{"compound": "Na2AuCoO4", "space_group": "Amm2, No. 38", "system": "fluorine replacing oxygen (F_O) (5-fold site), sublattice concentration 1/16", "method": "HSE06 hybrid DFT", "remark": "not the ground state", "theoretical widest gap near the Fermi level [eV]": 2.805, "theoretical gap between filled and empty levels [eV]": 2.805, "net spin moment of the cell [μB]": 9, "largest spin moment on one atom [μB]": 2.560}
{"compound": "calcium stannate (CaSnO3)", "space_group": "R-3, No. 148", "system": "magnesium replacing calcium (Mg_Ca), sublattice concentration 1/14", "method": "GGA-PBEsol", "theoretical widest gap near the Fermi level [eV]": 3.013, "theoretical gap between filled and empty levels [eV]": 3.013, "expt.": "undoped CaSnO3 (R-3): band gap = 4.4 eV (powder, optical absorption)"}
{"compound": "MgHg2Te3", "space_group": "P3m1, No. 156", "system": "neutral vacant magnesium site (Va_Mg) (site 1 of 2), periodic cell with 48 atoms", "method": "HSE06 hybrid DFT", "remark": "doubtful: the moment doesn't fit the electron count, so bands are partly filled on this k-mesh", "theoretical widest gap near the Fermi level [eV]": 0.459, "theoretical gap between filled and empty levels [eV]": 0.000, "net spin moment of the cell [μB]": 1, "largest spin moment on one atom [μB]": 0.121}
{"compound": "Sc2Sb2Se3Te3", "system": "lead replacing antimony (Pb_Sb) (3-fold site) in a sheet, dopant: Pb, 12.5%", "method": "GGA-PBEsol", "theoretical widest gap near the Fermi level [eV]": 0.614, "theoretical gap between filled and empty levels [eV]": 0.000}
{"compound": "magnesium orthosilicate (Mg2SiO4)", "space_group": "Fd-3m, No. 227", "system": "cadmium replacing silicon (Cd_Si), dopant: Cd, 25%", "method": "evGW0@r2SCAN", "remark": "doubtful: the cells may differ in a second way, such as a distortion that only some of them made, so their differences needn't come from the stated change", "theoretical widest gap near the Fermi level [eV]": 2.971, "theoretical gap between filled and empty levels [eV]": 2.064, "expt.": "undoped Mg2SiO4 (forsterite, Pnma): optical gap = 7.5 eV (single crystal, onset of absorption, possibly excitonic, band gap may be higher, optical transmission)"}
{"compound": "La2ZnO4", "space_group": "C2/m, No. 12", "method": "r2SCAN+D4", "theoretical widest gap near the Fermi level [eV]": 3.586, "theoretical gap between filled and empty levels [eV]": 3.586}
{"compound": "IGZO (InGaZnO4)", "space_group": "R3m, No. 160", "system": "selenium replacing indium (Se_In), sublattice concentration 1/4", "method": "GGA-PBEsol", "theoretical widest gap near the Fermi level [eV]": 1.542, "theoretical gap between filled and empty levels [eV]": 0.000, "expt.": "undoped InGaZnO4 (phase not stated): band gap = 3.4 eV"}
{"compound": "Ge5Si", "space_group": "P31m", "method": "HSE06 hybrid DFT", "theoretical widest gap near the Fermi level [eV]": 0.601, "theoretical gap between filled and empty levels [eV]": 0.601}
{"compound": "ZnN6", "space_group": "C2, No. 5", "method": "N12", "theoretical widest gap near the Fermi level [eV]": 3.892, "theoretical gap between filled and empty levels [eV]": 3.892}
{"compound": "alpha-arsenic telluride", "system": "rhodium replacing arsenic (Rh_As) (3-fold site), sublattice concentration 1/12", "method": "HSE06+D3(BJ)", "remark": "doubtful", "theoretical widest gap near the Fermi level [eV]": 0.790, "theoretical gap between filled and empty levels [eV]": 0.790, "expt.": "undoped As2Te3 (C2/m): band gap = 1.0 eV (298 K)"}
{"compound": "chalcopyrite magnesium silicon phosphide", "method": "evGW@r2SCAN", "theoretical widest gap near the Fermi level [eV]": 2.069, "theoretical gap between filled and empty levels [eV]": 2.069, "expt.": "band gap = 2.34 eV (chalcopyrite, UV-vis-NIR transmittance)"}
{"compound": "Mg2InSbN4", "space_group": "Pmn21, No. 31", "system": "silver replacing magnesium (Ag_Mg), sublattice concentration 1/16", "method": "HSE06 hybrid DFT", "remark": "doubtful: the cell isn't fully relaxed", "theoretical widest gap near the Fermi level [eV]": 0.931, "theoretical gap between filled and empty levels [eV]": 0.931, "net spin moment of the cell [μB]": 1, "largest spin moment on one atom [μB]": 0.321}
{"compound": "germanium disulfide (GeS2)", "space_group": "Fdd2, No. 43", "system": "carbon replacing sulfur (C_S) (site 1 of 3), sublattice concentration 1/24", "method": "PBE0", "theoretical widest gap near the Fermi level [eV]": 3.478, "theoretical gap between filled and empty levels [eV]": 3.478, "net spin moment of the cell [μB]": 2, "largest spin moment on one atom [μB]": 1.106, "expt.": "undoped GeS2 (amorphous, glass): optical gap = 3.2 eV (approximate)"}
{"compound": "Ba3Sc4O9", "space_group": "R-3m, No. 166", "system": "manganese replacing scandium (Mn_Sc) (site 2 of 2), sublattice concentration 1/12", "method": "HSEsol", "theoretical widest gap near the Fermi level [eV]": 2.955, "theoretical gap between filled and empty levels [eV]": 2.955, "net spin moment of the cell [μB]": 4, "largest spin moment on one atom [μB]": 3.492}
{"compound": "MgZnS2", "space_group": "Pmn21, No. 31", "method": "DD-RSH-CAM", "theoretical widest gap near the Fermi level [eV]": 4.752, "theoretical gap between filled and empty levels [eV]": 4.752}
{"compound": "MgCu2SiSe4", "space_group": "Pmn21", "method": "vdW-DF-cx", "theoretical widest gap near the Fermi level [eV]": 1.072, "theoretical gap between filled and empty levels [eV]": 1.072}
{"compound": "Al3As2Sb", "space_group": "Pm, No. 6", "system": "neutral antimony-on-arsenic antisite defect (Sb_As) (site 3 of 4), periodic cell with 48 atoms", "method": "r2SCAN+D4", "theoretical widest gap near the Fermi level [eV]": 1.246, "theoretical gap between filled and empty levels [eV]": 1.246}
{"compound": "Sc2S3", "space_group": "C2/c", "method": "r2SCAN+SOC", "theoretical widest gap near the Fermi level [eV]": 1.344, "theoretical gap between filled and empty levels [eV]": 1.344, "expt.": "Sc2S3 (Fddd): band gap = 2.8 eV"}
{"compound": "InAl4P3Sb2", "space_group": "Cm, No. 8", "system": "arsenic replacing phosphorus (As_P) (site 3 of 3), sublattice concentration 1/9", "method": "HSE06 hybrid DFT", "theoretical widest gap near the Fermi level [eV]": 1.615, "theoretical gap between filled and empty levels [eV]": 1.615}
{"compound": "NaBiZr2O6", "space_group": "C2/m, No. 12", "method": "r2SCAN meta-GGA", "theoretical widest gap near the Fermi level [eV]": 3.588, "theoretical gap between filled and empty levels [eV]": 3.588}
{"compound": "potassium tantalate (KTaO3)", "space_group": "C2/m, No. 12", "system": "titanium replacing tantalum (Ti_Ta) (5-fold site), dopant: Ti, 25%", "method": "RS-DDH", "theoretical widest gap near the Fermi level [eV]": 3.716, "theoretical gap between filled and empty levels [eV]": 2.174, "net spin moment of the cell [μB]": 1, "largest spin moment on one atom [μB]": 0.379, "expt.": "undoped KTaO3 (perovskite, Pm-3m): band gap = 3.5 eV"}
{"compound": "PtN2O2", "space_group": "R-3m", "method": "HSE06 hybrid DFT", "theoretical widest gap near the Fermi level [eV]": 3.352, "theoretical gap between filled and empty levels [eV]": 3.352}
{"compound": "MgLa2SnO6", "space_group": "R-3, No. 148", "system": "hafnium replacing lanthanum (Hf_La), sublattice concentration 1/6", "method": "HSE06 hybrid DFT", "theoretical widest gap near the Fermi level [eV]": 2.433, "theoretical gap between filled and empty levels [eV]": 1.157, "net spin moment of the cell [μB]": 1, "largest spin moment on one atom [μB]": 0.351}
{"compound": "ScIn2GaN4", "space_group": "Cm, No. 8", "system": "cadmium replacing scandium (Cd_Sc), sublattice concentration 1/4", "method": "HSE06 hybrid DFT", "theoretical widest gap near the Fermi level [eV]": 1.897, "theoretical gap between filled and empty levels [eV]": 0.000}